DFT results

| Formula | Space group | System | Method | Remark | Heat of formation [eV per atom] | experiment |
|---|---|---|---|---|---|---|
| quartz-type germanium dioxide | - | - | PBEsol+D3 | doubtful: it includes the strain energy of another functional's geometry | -1.6 | formation enthalpy -550 kJ/mol (298 K, thermochemical tables) |
| rhombohedral scandium oxide | No. 167 | - | r²SCAN | - | -3.9 | Sc2O3 (cubic, Ia-3): formation enthalpy -1908.3 kJ/mol (298 K) |
| monoclinic WNbS2Te2 | No. 8 | sheet, 1 layer thick | r2SCAN+D3(BJ) | - | -0.6 | - |
| hexagonal Al3FeTi2 | No. 194 | - | GGA-PBEsol | - | -0.4 | - |
| orthorhombic AuNb2Ta3 | No. 65 | - | GGA-PBEsol | - | -0.1 | - |
| tetragonal Bi3La | No. 139 | - | r2SCAN+SOC | doubtful: it includes the strain energy of another functional's geometry | -0.6 | - |
| tetragonal TaGeSb | No. 129 | - | r²SCAN | - | -0.2 | - |
| pyrite platinum pernitride | - | - | DFT-LDA | doubtful: it includes the strain energy of another functional's geometry | 0.0 | - |
| tetragonal ordered CsKTe0.75Se0.25 | No. 107 | - | HSE | - | -1.1 | - |
| orthorhombic Cd4ZnSc6Si | No. 38 | - | GGA-PBEsol | - | -0.4 | - |
| Nb7C3N4 | P-6m2 | - | r2SCAN-L | doubtful: it includes the strain energy of another functional's geometry | -0.9 | - |
| monoclinic AlAuAg4Cu3 | No. 8 | - | HSE | - | 0.0 | - |